hexagonal K2HgCdSb2(0001) in P-6m2 by r2SCAN+rVV10 → surface energy per unit area 0.41 J/m2
rhombohedral CsPt2S3 in R-3m, gap: G0W0, wavelength: 193, period: 100, width: 30, height: 150 by r2SCAN with the gap of G0W0 from r2SCAN, with independent particles → 193 nm refractive index (RI) of the film 2.16, film extinction coefficient at 193 nm 1.11
wurtzite BAs in P63mc by r2SCAN+rVV10 → mass per unit volume 5.24 g/cm³, energy relative to competing phases 18 meV per atom, atomization energy per atom 4.79 eV per atom; vs experiment: BAs (F-43m): density = 5.22 g/cm³
orthorhombic BeGeN2 in Pna21 by r2SCAN → formation energy from the elements -0.76 eV per atom
rhombohedral ZnGaSbTe in R3m by r2SCAN+rVV10 → volume 28.3 Å^3/atom
hexagonal LaGaC3 in P6/mmm by r2SCAN → shear modulus 81 GPa, Young's modulus of elasticity 201 GPa
Li2GeSe3 in Amm2 by HSE06 → calculated direct gap E_g^dir 1.53 eV, calculated band gap in the presence of spin-orbit coupling 1.46 eV
BiVO4 in Pbcn, temperature: 300 by Boltzmann equation in PET-MAD, on a structure that the potential relaxed and DFT didn't → fractional contribution of the wave-like channel to κ_ph at T = 300 K from the BTE using a machine-learning potential (MLP) 36.02 %, fraction of the scattering of heat-carrying phonons arising from four-phonon (4ph) processes at 300 K in a Boltzmann transport calculation with a machine learning interatomic potential (MLIP) 13.6 %, phonon MFP at 50% of cumulative κ_L at 300 K from the Boltzmann transport equation with an MLIP 1.7 nm, κ_L along a at 300 K (MLIP, BTE) 1.76 W m⁻¹ K⁻¹, lattice thermal conductivity along the b axis at 300 K from the Boltzmann transport equation with a machine-learning potential 1.66 W m⁻¹ K⁻¹, lattice thermal conductivity κ_L in the c direction at 300 K from the phonon BTE with a machine learning interatomic potential 0.93 W m⁻¹ K⁻¹; vs experiment: BiVO4 (C2/c): thermal conductivity = 1.74 W/(m K) (polycrystal, 96% dense, 295 K, laser flash diffusivity with DSC heat capacity)
monoclinic Cd2Ge2As3P(101) in C2 by r2SCAN+rVV10 → ionization potential 5.19 eV
CsCuZnTiS4 in P2 by HSEsol → clamped-ion dielectric permittivity ε(∞) 4.25, min ω_opt(Γ) 47 cm-1, highest phonon frequency at Γ with the non-analytical term correction 477 cm-1
MnAlBO4 in Pnma by r2SCAN+U → net magnetic moment μ 0.00 Bohr magnetons per atom
HgS in Pnma by r2SCAN+rVV10 → shear modulus 12 GPa, Young's modulus of elasticity 31 GPa